First-principles data

AlCuTi₂ (P4/mmm) by DFT (r2SCAN) → density of states within about 0.2 eV of the Fermi level 0.877 states/eV per atom, shear modulus (Hill average) 61.74 GPa, Young's modulus (Hill average) 159.9 GPa, elastic constant C11 176.6 GPa, elastic constant C12 95.36 GPa, elastic constant C13 111.8 GPa
Sr (Fm3̄m) by DFT (r2SCAN) → volume 56.8 Å³/atom; vs experimental value: volume = 56.32 Å³/atom (diffraction)
NaCl-type AsSn by DFT (LDA) → computed band gap 0.00 eV
AgInTe₂ chalcopyrite by r2SCAN+rVV10 → hole mass (harmonic mean over directions) 0.147 m_e
Be₂CaP₂ (P3̄m1) by PBEsol+D3(BJ) (remark: doubtful: it includes the strain energy of another functional's geometry) → energy of formation -0.78 eV/atom
B2 MgAu (Pm-3m) by PET-OMAD-S (machine-learned potential) → bulk modulus 86 GPa
HgMgS₂ (P4̄m2), lattice parameters set to CdHgS₂ values by PET-MAD-S 1.6 (machine-learned potential) (remark: without LO-TO splitting) → top optical phonon 312 cm-1
KO₃Ta (Pm3̄m) by DFT-PBEsol → shear modulus (Hill average) 128.9 GPa, Young's modulus (Hill average) 319.5 GPa, elastic constant C11 455.7 GPa, elastic constant C12 78.05 GPa, elastic constant C44 99.45 GPa; vs experimental value: shear modulus = 124 GPa, Young's modulus = 316 GPa, C11 = 431 GPa (cubic, single crystal, 298 K), C12 = 102.7 GPa (cubic perovskite, single crystal, Brillouin scattering), C44 = 109 GPa (cubic, single crystal, 298 K)